Simulation summary

Compound; Symmetry; Method; Result; experimental value
InGa5P3Sb3; Pm, monoclinic; GGA-PBEsol; "density 5.117 g/cm^3; average distance from each atom to its closest neighbor 2.444 Å; lattice parameter along the a axis 7.162 Å; unit cell dimension b 4.137 Å; lattice constant c 10.09 Å; β angle of the conventional unit cell 90.05 °"; -
Al3In2GaN6; P1, triclinic; GGA-PBE; "density 5.191 g/cm^3; average distance from each atom to its closest neighbor 1.956 Å; lattice parameter along the a axis 5.289 Å; unit cell dimension b 5.686 Å; lattice constant c 5.696 Å; mean Ga–neighbor distance (4 nearest neighbors) 1.973 Å"; -
Mg2SiGeO6; Cm, monoclinic; GGA-PBEsol; "density 4.215 g/cm^3; average distance from each atom to its closest neighbor 1.817 Å; lattice parameter along the a axis 10.89 Å; unit cell dimension b 2.876 Å; lattice constant c 6.390 Å; β angle of the conventional unit cell 105.0 °"; -
Tl2Ga2SeS3; Pma2, orthorhombic; GGA-PBEsol; "density 6.378 g/cm^3; average distance from each atom to its closest neighbor 2.539 Å; lattice parameter along the a axis 6.239 Å; unit cell dimension b 7.768 Å; lattice constant c 7.772 Å; mean S–neighbor distance (2 nearest neighbors) 2.328 Å"; -
Bi4Sb4S6TeSe5; Pm, monoclinic; r2SCAN+D3(BJ); "density 6.261 g/cm^3; average distance from each atom to its closest neighbor 2.802 Å; lattice parameter along the a axis 6.992 Å; unit cell dimension b 4.034 Å; lattice constant c 19.30 Å; β angle of the conventional unit cell 96.96 °"; -
InGaTeSe; P2/m, monoclinic; GGA-PBE; "density 6.116 g/cm^3; average distance from each atom to its closest neighbor 2.915 Å; lattice parameter along the a axis 7.214 Å; unit cell dimension b 4.241 Å; lattice constant c 10.41 Å; β angle of the conventional unit cell 90.53 °"; -
In2GaAs2Sc3N8; Pm, monoclinic; r²SCAN; "density 4.989 g/cm^3; average distance from each atom to its closest neighbor 1.996 Å; lattice parameter along the a axis 6.380 Å; unit cell dimension b 3.416 Å; lattice constant c 10.64 Å; β angle of the conventional unit cell 92.35 °"; -
In4AlGa3As4Sb4; R3m, rhombohedral; GGA-PBE; "density 5.156 g/cm^3; average distance from each atom to its closest neighbor 2.588 Å; lattice parameter along the a axis 8.775 Å; lattice constant c 21.47 Å; mean Ga–neighbor distance (4 nearest neighbors) 2.639 Å; mean Al–neighbor distance (4 nearest neighbors) 2.639 Å"; -
Na2HF; P4/mmm, tetragonal; GGA-PBEsol; "density 2.118 g/cm^3; average distance from each atom to its closest neighbor 2.343 Å; mean F–neighbor distance (6 nearest neighbors) 2.347 Å; mean H–neighbor distance (6 nearest neighbors) 2.347 Å"; -
Te3SeO12; P-1; GGA-PBE; "density 5.695 g/cm^3; average distance from each atom to its closest neighbor 1.898 Å; lattice parameter along the a axis 5.041 Å; unit cell dimension b 5.197 Å; lattice constant c 7.276 Å; mean Te–neighbor distance (6 nearest neighbors) 1.951 Å"; -
SnGeSi10; Pm, monoclinic; GGA-PBEsol; "density 3.071 g/cm^3; average distance from each atom to its closest neighbor 2.371 Å; lattice parameter along the a axis 6.788 Å; unit cell dimension b 3.917 Å; lattice constant c 9.601 Å; β angle of the conventional unit cell 90.06 °"; -
AlGaMgO4; Imma, orthorhombic; r²SCAN; "density 4.433 g/cm^3; average distance from each atom to its closest neighbor 1.936 Å; lattice parameter along the a axis 5.766 Å; unit cell dimension b 5.841 Å; lattice constant c 8.230 Å; mean Mg–neighbor distance (4 nearest neighbors) 1.957 Å"; -
HfZr2N2; P2/m, monoclinic; r²SCAN; "density 9.038 g/cm^3; average distance from each atom to its closest neighbor 2.273 Å; lattice parameter along the a axis 5.619 Å; unit cell dimension b 3.246 Å; lattice constant c 8.055 Å; β angle of the conventional unit cell 103.4 °"; -
InAlO3; R3c; GGA-PBE; "density 5.977 g/cm^3; average distance from each atom to its closest neighbor 1.951 Å; lattice parameter along the a axis 5.199 Å; lattice constant c 13.52 Å; mean In–neighbor distance (6 nearest neighbors) 2.214 Å"; -
In3GaSbP3; R3m, rhombohedral; GGA-PBEsol; "density 5.008 g/cm^3; average distance from each atom to its closest neighbor 2.491 Å; lattice parameter along the a axis 8.365 Å; lattice constant c 10.32 Å; mean P–neighbor distance (4 nearest neighbors) 2.530 Å; mean Sb–neighbor distance (4 nearest neighbors) 2.694 Å"; -
HfTiV2O8; Pm, monoclinic; GGA-PBE; "density 3.650 g/cm^3; average distance from each atom to its closest neighbor 1.828 Å; lattice parameter along the a axis 6.020 Å; unit cell dimension b 3.781 Å; lattice constant c 9.125 Å; β angle of the conventional unit cell 91.96 °"; -
Zn3CdTe4; P-43m, cubic; GGA-PBEsol; "density 5.761 g/cm^3; average distance from each atom to its closest neighbor 2.660 Å; lattice parameter along the a axis 6.180 Å; mean Zn–neighbor distance (4 nearest neighbors) 2.643 Å; mean Cd–neighbor distance (4 nearest neighbors) 2.780 Å"; -
N-phase sodium metaniobate; -; GGA-PBEsol; "density 4.567 g/cm^3; average distance from each atom to its closest neighbor 1.998 Å; lattice parameter along the a axis 5.489 Å; lattice constant c 13.70 Å; mean Na–neighbor distance (6 nearest neighbors) 2.478 Å"; "a = 5.481, c = 13.685 Å (12 K, neutron powder diffraction); NaNbO3 (orthorhombic, Pbcm): density = 4.55 g/cm³"
InAl3GaSb5; Pm, monoclinic; GGA-PBEsol; "density 4.810 g/cm^3; average distance from each atom to its closest neighbor 2.673 Å; mean Ga–neighbor distance (4 nearest neighbors) 2.672 Å; mean Al–neighbor distance (4 nearest neighbors) 2.681 Å"; -
ScInGaN3; Cm, monoclinic; GGA-PBEsol; "density 6.609 g/cm^3; average distance from each atom to its closest neighbor 2.100 Å; lattice parameter along the a axis 16.50 Å; unit cell dimension b 3.168 Å; lattice constant c 5.524 Å; β angle of the conventional unit cell 109.1 °"; -
Ca2MgCdN2I2; Cmm2; GGA-PBEsol; "density 4.067 g/cm^3; average distance from each atom to its closest neighbor 2.344 Å; lattice parameter along the a axis 7.624 Å; unit cell dimension b 7.979 Å; lattice constant c 6.695 Å; mean Mg–neighbor distance (2 nearest neighbors) 2.044 Å"; -
Hf2Zr2CN3; Cmmm, orthorhombic; GGA-PBE; "density 10.15 g/cm^3; average distance from each atom to its closest neighbor 2.289 Å; lattice parameter along the a axis 6.500 Å; unit cell dimension b 9.191 Å; lattice constant c 3.249 Å; mean Hf–neighbor distance (6 nearest neighbors) 2.298 Å"; -
GaAl3PSbAs2; Pm, monoclinic; r²SCAN; "density 3.963 g/cm^3; average distance from each atom to its closest neighbor 2.443 Å; lattice parameter along the a axis 6.668 Å; unit cell dimension b 4.052 Å; lattice constant c 7.028 Å; β angle of the conventional unit cell 90.01 °"; -
NbWMo2S8; Pmm2, orthorhombic; PBE+D3(BJ); "density 5.720 g/cm^3; average distance from each atom to its closest neighbor 2.409 Å; lattice parameter along the a axis 3.191 Å; unit cell dimension b 11.93 Å; lattice constant c 5.530 Å; mean W–neighbor distance (6 nearest neighbors) 2.409 Å"; -